DFT results

MgCd3Se3Te [Pmm2], +1% biaxial strain in the (001) plane
functional: PET-OMAD-S (machine-learned potential)
volume per atom: 23.4 Å³/atom

tetragonal WCu5Si4 [P4/mmm]
functional: DFT (r2SCAN)
volume per atom: 12.9 Å³/atom

rhombohedral Fe17Lu2 [R-3m]
functional: MACE-MPA-0 (machine-learned potential)
volume per atom: 13.4 Å³/atom

monoclinic AlLiO2 [Cm]
functional: DFT-PBEsol
volume per atom: 11.5 Å³/atom
lab value: AlLiO2 (P41212): volume 10.52 Å³/atom (diffraction)

In4N2AsSb [P-4m2], +1% uniaxial strain along [100]
functional: PET-OMat-S (machine-learned potential)
volume per atom: 23.5 Å³/atom

Sc2CI2 [P-3m1]
functional: HSE06+D3
volume per atom: 23.3 Å³/atom

tetragonal PbGe3 [I-42d]
functional: DFT (r2SCAN)
volume per atom: 26.9 Å³/atom

monoclinic Sn2GeZnS4 [Pm]
functional: r2SCAN+rVV10
volume per atom: 23.2 Å³/atom

orthorhombic Ni3O4 [Cmmm], -1.5% biaxial strain in the (001) plane
functional: DFT-PBEsol
volume per atom: 9.2 Å³/atom

tetragonal Al4InAs4Sb [I-4m2], +2.4% biaxial strain in the (001) plane
functional: GFN1-xTB (tight binding)
volume per atom: 23.2 Å³/atom

monoclinic Ti2Ge3 [C2/m]
functional: PET-OMat-S (machine-learned potential)
volume per atom: 16.4 Å³/atom

monoclinic ZnHg3Cd2S6 [Cm], at 4 GPa
functional: hybrid DFT (HSE06)
volume per atom: 23.4 Å³/atom

CdHgZn2S3Se [Cm]
functional: hybrid DFT (HSE06)
volume per atom: 23.5 Å³/atom

rhombohedral Cu3AgCo [R3m]
functional: MACE-MPA-0 (machine-learned potential)
volume per atom: 13.2 Å³/atom

SrGe2Se3 [Immm]
functional: DFT (r2SCAN)
volume per atom: 25.4 Å³/atom

tetragonal Co4WTi5 [P4/mmm], at 4 GPa
functional: MACE-MPA-0 (machine-learned potential)
volume per atom: 13.5 Å³/atom